DFT results

InN2Sc [P4/mmm], uniaxial [001] strain of +0.5% | PBEsol | mean atomic volume 12 Å³ per atom
AlGa2GdO6 [R3] | PBEsol | highest spin moment of any atom 6.780 μB
Sr2AlNbO6 (strontium aluminum niobate) [P4/mmm], -1% (100) biaxial strain | rSCAN | calculated bandgap 0.7 eV
HfTi5N6 [C2/m], +1.6% biaxial strain in the (010) plane | LAK | N(E) within ~0.4 eV of E_F 0.440 states/eV per atom | E(ε) − E(0) 9.296 meV/atom | ⟨σ_∥⟩ (tension positive) 8.655 GPa
SSeZr [R3m] | r2SCAN+D3(BJ) | mean atomic volume 24 Å³ per atom
Cr4MgO8 [F-43m], spin polarization neglected | PBEsol (remark: doubtful) | N(E) within ~0.4 eV of E_F 0.561 states/eV per atom
RbC8 (rubidium graphite) [P6/mmm], uniaxial [0001] strain of +2% | LDA | N(E) within ~0.2 eV of E_F 0.237 states/eV per atom | E(ε) − E(0) 0.569 meV/atom | tension-positive uniaxial stress 0.907 GPa
C3Ta2W [C2/m], uniaxial [010] strain of -1.2% | PBEsol | d_max from Ta to its first coordination shell 2.225 Å | average transverse strain 0.357 %
Hf2O8TiV [Pmmm], with the lattice vectors of TiHf2NbO8 | r2SCAN | highest spin moment of any atom 1.033 μB
CSiTaZr [R3m] | PET-OMat-S (machine-learned potential) | mean atomic volume 15 Å³ per atom
Pb2MoO5 [C2/m] | SevenNet-l3i5 (machine-learned potential) | mean atomic volume 19 Å³ per atom [observed: volume = 17.19 Å³/atom (293 K, diffraction)]
LiZnP [F-43m] | PBE | C44 54.53 GPa | polycrystalline Poisson's ratio ν (Hill average) 0.184 | aggregate compressional wave velocity V_P 6.042 km/s | S-wave velocity of the polycrystalline material 3.760 km/s | θ_D from the mean sound velocity 491.3 K
NaCl-type silver chloride, -1% (001) biaxial strain | HSE06@PBE | calculated bandgap 2.3 eV [observed: unstrained AgCl (face-centred cubic, Fm-3m): band gap = 3.3 eV]
MoTa [Cmmm], +2.25% (100) biaxial strain | PBE+SOC | N(E) within ~0.2 eV of E_F 0.757 states/eV per atom | mean carrier speed at the Fermi energy 6.189 10⁵ m/s
InGa2BSb4 [P3m1] | PBE (remark: doubtful) | N(E) within ~0.2 eV of E_F 0.100 states/eV per atom
Mn2Nb Laves phase | LAK | calculated bandgap 0.0 eV
Li2SnWO6 [P4/m] | LAK (remark: doubtful: it includes the strain energy of another functional's geometry) | formation energy from the elements -2.2 eV/atom
As7Ga3In4 [R3m] | PBE | mean atomic volume 27 Å³ per atom
MoO4W [P-6m2], uniaxial [1-100] strain of +1% | LDA (remark: without LO-TO splitting) | maximum zone-center phonon frequency (no LO-TO splitting) 742 cm-1
BiBrMn2 [P3m1] | PBE | CBM effective mass 0.36 mₑ
Ga4AsP3 [Amm2] | PBE | formation energy from the elements -0.4 eV/atom
GeSe (germanium selenide), 2D slab, in-plane ε_xx = ε_yy = +1.5% | HSEsol | E_vac − E_VBM 5.4 eV
AuGa3In2Sb6 [P3m1] | r2SCAN+D3(BJ) | N(E) within ~0.4 eV of E_F 0.261 states/eV per atom
SnMgS2 [P4mm] | rSCAN (remark: doubtful) | hole conductivity effective mass (directional harmonic mean) 0.733 mₑ